DFT results

| compound | space group | system | functional | mean atomic volume [A^3/atom] | expt. |
|---|---|---|---|---|---|
| Mg4Hg2Te3S3 | #1 | - | PET-OMAD-S (machine-learned potential) | 28.2 | - |
| tungsten monoboride (WB) | #11 | - | PET-OMat-S (machine-learned potential) | 10.5 | WB (I41/amd): volume 10.27 Å³/atom (diffraction) |
| manganese disulfide (MnS2) | #164 | - | BEEF-vdW | 20.0 | MnS2 (Pa-3): volume 18.76 Å³/atom (diffraction) |
| Ba2LiAuAs2 | #187 | biaxially strained by -1% in the (10-10) plane | r2SCAN+rVV10 | 26.5 | - |
| HfVC | #31 | - | HSE06 | 13.3 | - |
| Y4Te3S4 | #12 | - | PBEsol | 26.7 | - |
| Ta2WSiC4 | #156 | biaxially strained by +0.8% in the (0001) plane | MACE-MPA-0 (machine-learned potential) | 12.9 | - |
| SrRu2O6 | #162 | biaxially strained by +0.8% in the (10-10) plane | r2SCAN+rVV10 | 13.5 | - |
| In2Al3PAs4 | #119 | - | PET-OMAD-S (machine-learned potential) | 24.3 | - |
| CuAuSn2Sb2 | #115 | - | AM05 | 24.0 | - |
| Nb2CrMn | Fm-3m | - | SCAN+rVV10 | 14.3 | - |
| LaCo2BSi | #107 | - | r2SCAN | 14.9 | - |